Compound, Symmetry, Case, measured, Method, Remark, Result
AgCuNiSn, "F-43m, #216", -, -, PET-OMat-S (machine-learned potential), -, average volume per atom 15.5 Å^3/atom
InGa2PAs2, "Imm2, #44", -, -, GFN1-xTB (tight binding), -, bulk modulus B 65 GPa
TiWCo4, F-43m, -, -, DFT-PBE, -, net magnetic moment μ 0.27 μB per atom
rock-salt ZrN, "Fm-3m, #225", +1% biaxial strain in the (001) plane, -, DFT-PBEsol, -, average DOS within approximately ±0.2 eV of the Fermi level 0.333 states/eV per atom; mean carrier speed at the Fermi energy 10.12 10⁵ m/s; strain energy E_s 4.619 meV per atom; mean in-plane stress σ_∥ (positive = tensile) 6.185 GPa
SbSBr, -, "sheet, on the lattice of NiSBr", -, rev-vdW-DF2, -, WF 5.94 eV
W, Im-3m, -, volume 15.85 Å³/atom (diffraction), RPBE, -, average volume per atom 16.3 Å^3/atom
wurtzite InP, P63mc, -, -, DFT-PBE, -, minimum optical phonon frequency ω_min at the Γ point (imaginary modes negative) 53.40 cm⁻¹
NbIr3, "Pm-3m, #221", -, -, DFT-r2SCAN, -, bulk modulus B 340 GPa
IrNi2Au, "Pmmm, #47", at 1.5 GPa, -, MS2, -, average DOS within approximately ±0.2 eV of the Fermi level 1.012 states/eV per atom; mean carrier speed at the Fermi energy 3.074 10⁵ m/s; spin polarization ratio near the Fermi energy -7.81 %; largest local magnetic moment (spin contribution) 0.664 μB
CaMgZr2P4, "P4/mmm, #123", -, -, DFT-PBE, -, average DOS within approximately ±0.2 eV of the Fermi level 0.263 states/eV per atom; Hill shear modulus 55.75 GPa; E_VRH 139.8 GPa; C11 209.2 GPa; C12 31.90 GPa; C13 36.55 GPa
ZrSSe, -, "2D sheet, -0.8% biaxial strain in its plane", -, WC, -, ionization potential (IP) 5.69 eV
ZrSiC2, "P63mc, #186", -, -, DFT-PBE, -, electron effective mass 0.23 m_e
L12 TaRh3, "Pm-3m, #221", -, -, PET-MAD-S 1.6 (machine-learned potential), -, minimum optical phonon frequency ω_min at the Γ point (imaginary modes negative) 123.7 cm⁻¹
Cd2Ge2SSeTe2, Pmm2, -, -, PET-OMat-S (machine-learned potential), -, minimum optical phonon frequency ω_min at the Γ point (imaginary modes negative) -177.3 cm⁻¹
WReSe4, "P-6m2, #187", -, -, DFT-r2SCAN, doubtful: it includes the strain energy of another functional's geometry, formation enthalpy -0.34 eV atom⁻¹
pyrochlore Pb2Ta2O7, Fd-3m, -, -, mBJ, doubtful, directional harmonic mean hole mass ⟨1/m_h*⟩⁻¹ 3.167 m_e
ordered Sr0.5Ca0.5Cd2Sb2, "P-3m1, #164", -0.5% biaxial strain in the (0001) plane, -, WC, doubtful: it includes the strain energy of another functional's geometry, strain energy E_s 0.344 meV per atom
WIrO6, "P4/mmm, #123", -2.4% uniaxial strain along [001], -, DFT-PBE, -, average DOS within approximately ±0.2 eV of the Fermi level 0.368 states/eV per atom
ordered Nb0.5Ta0.5C, "P4/mmm, #123", -, -, optB86b-vdW, -, average DOS within approximately ±0.2 eV of the Fermi level 0.348 states/eV per atom; mean carrier speed at the Fermi energy 8.401 10⁵ m/s; Hill shear modulus 227.2 GPa; E_VRH 551.5 GPa; C11 606.1 GPa; C12 241.1 GPa
ordered HfGe0.5Sn0.5, "R3m, #160", -, -, PET-OMat-S (machine-learned potential), -, formation enthalpy 0.06 eV atom⁻¹
NaFe4Sb12, "Im-3, #204", +3% biaxial strain in the (001) plane, -, SevenNet-l3i5 (machine-learned potential), -, strain energy E_s 18.07 meV per atom; mean in-plane stress σ_∥ (positive = tensile) 3.951 GPa
CrSBr, "Pmmn, #59", spins ferromagnetic, "CrSBr (Pmmn): a = 3.513, b = 4.746, c = 7.917 Å (single crystal, 15 K, synchrotron single-crystal X-ray diffraction, on the paper's own axes), density 4.148 g/cm³ (single crystal, 100 K, single-crystal XRD)", rev-vdW-DF2, -, lattice constant a 3.522 Å; b lattice parameter 4.708 Å; unit-cell edge length c 7.978 Å; crystallographic density D_x 4.116 g cm⁻³; mean nearest-neighbor separation 2.422 Å
wurtzite CdS, P63mc, +2% biaxial strain in the (0001) plane, -, MACE-MPA-0 (machine-learned potential), -, strain energy E_s 5.565 meV per atom; mean in-plane stress σ_∥ (positive = tensile) 1.658 GPa
HfSnTe4, "I-4, #82", "+2.4% biaxial strain in the (001) plane, other dimensions held", -, DFT-PBE, -, directional harmonic mean hole mass ⟨1/m_h*⟩⁻¹ 0.593 m_e; strain energy E_s 1.488 meV per atom; mean in-plane stress σ_∥ (positive = tensile) 0.283 GPa
BaSrZr2O6, R3m, -, -, revTPSS, -, directional harmonic mean hole mass ⟨1/m_h*⟩⁻¹ 1.227 m_e
4H-SiC, -, +1% biaxial strain in the (0001) plane, "unstrained SiC (51-layer polytype, R3m): volume 10.34 Å³/atom (diffraction)", DFT (LDA), -, average volume per atom 10.3 Å^3/atom
InAlO3, "R3, #146", on the lattice of ScAlO3, -, DFT-PBE, -, calculated band gap 2.73 eV
MgAu2P, "Pnma, #62", on the lattice of MgNi2P, -, revPBE, -, average DOS within approximately ±0.4 eV of the Fermi level 0.278 states/eV per atom
SnGe2SeTe2, "P3m1, #156", +3.6% shear strain between [0001] and [1-100], -, DFT-PBEsol, doubtful: the gap is so narrow that the bands may be crossed or inverted, calculated band gap 0.11 eV
AgTlS, "Pnma, #62", -, -, r²SCAN+SOC, -, average volume per atom 24.2 Å^3/atom
ordered Ge1.5Si1.5N4, "Pm, #6", +0.5% uniaxial strain along [100], -, HSE06@PBE, -, calculated smallest valence-to-conduction band gap at the same k-point 4.650 eV
Ti3NbN4, Cmmm, -, -, optB88-vdW, doubtful: it includes the strain energy of another functional's geometry, formation enthalpy -1.75 eV atom⁻¹